With DFT (PBEsol), we obtain for rhombohedral LiNaNbO6Ta [R3] an average volume per atom of 11.3 Å³ per atom.
With PET-MAD-S 1.6 (machine-learned potential), we obtain for rhombohedral AlAsInP [R3m] an average volume per atom of 24.3 Å³ per atom.
With GFN1-xTB (tight binding), we obtain for rhombohedral Al3As3GaSb [R3m] an average volume per atom of 23.1 Å³ per atom.
Calculations on hexagonal LaZn3Si2 (lanthanum zinc silicide) [P6/mmm] with DFT (PBEsol) yield an average volume per atom of 17.6 Å³ per atom.
With r²SCAN+D3(BJ)-ATM, we obtain for Sc3In5BAl3N12 [P31m] an average volume per atom of 12.9 Å³ per atom.
Experiment gives Ni2O4Si (Fd-3m) a volume of 9.30 Å³/atom (296 K, diffraction). Calculations on γ-Ni2O4Si with DFT (PBE) yield an average volume per atom of 9.6 Å³ per atom.
With BLYP, we obtain for LaSiGeNbO8 [I-4m2] an average volume per atom of 13.1 Å³ per atom.
Calculations on hexagonal Al3B3N3P2Sb [P-62m] with PBE+D3(BJ) yield an average volume per atom of 14.5 Å³ per atom.
With SevenNet-0 (machine-learned potential), we obtain for monoclinic Cd3In2O8Si [Cm] an average volume per atom of 13.5 Å³ per atom.
With DFT (PBE), we obtain for orthorhombic SrPtSb3 (strontium platinum antimonide) [Fmm2] an average volume per atom of 27.8 Å³ per atom.
Experiment gives CdS (F-43m) a volume of 24.81 Å³/atom (diffraction). With DFT (PBEsol), we obtain for zincblende CdS an average volume per atom of 24.8 Å³ per atom.
With MACE-MPA-0+D3(BJ) (machine-learned potential), we obtain for monoclinic Al2TaNbO8 (aluminum tantalum niobium oxide) [Cm] an average volume per atom of 12.1 Å³ per atom.
With MACE-MPA-0 (machine-learned potential), we obtain for HfZr2TiO8 [Pm] an average volume per atom of 20.5 Å³ per atom.
Calculations on Tl3Al3Se5Te [Cm] with PBE+D3(BJ) yield an average volume per atom of 28.4 Å³ per atom.
As measured, Mo2CoS4 (C2/m) has a volume of 15.82 Å³/atom (diffraction). With DFT (PBEsol), we obtain for monoclinic Mo2CoS4 (molybdenum cobalt sulfide) [C2/m] an average volume per atom of 14.6 Å³ per atom.
With DFT (PBEsol), we obtain for orthorhombic CGeSi4 [Imm2] an average volume per atom of 17.0 Å³ per atom.
As measured, BN (F-43m) has a volume of 5.91 Å³/atom (diffraction). Calculations on r-BN [R3m] with vdW-DF2 yield an average volume per atom of 9.6 Å³ per atom.
With CHGNet 0.3.0 (machine-learned potential), we obtain for trigonal Al2B3GaN3P3 [P31m] an average volume per atom of 12.1 Å³ per atom.
Calculations on rhombohedral InGa3O6 (indium gallium oxide) [R3] with DFT (PBEsol) yield an average volume per atom of 10.4 Å³ per atom.
In experiments on CuTi (P4/nmm), the volume is 14.22 Å³/atom (diffraction). Calculations on gamma-CuTi [P4/nmm] with DFT (PBEsol) yield an average volume per atom of 13.8 Å³ per atom.
With r²SCAN+rVV10, we obtain for monoclinic MoWTe4 (molybdenum tungsten telluride) [C2/m] an average volume per atom of 25.7 Å³ per atom.
Calculations on cubic Al3InAs4 (aluminum indium arsenide) [P-43m] with GFN1-xTB (tight binding) yield an average volume per atom of 22.6 Å³ per atom.
With DFT (PBEsol), we obtain for trigonal Hf-Nb compound HfNb2 [P-3m1] an average volume per atom of 18.6 Å³ per atom.
With GFN1-xTB (tight binding), we obtain for trigonal C3Si12Sn [P3m1] an average volume per atom of 18.0 Å³ per atom.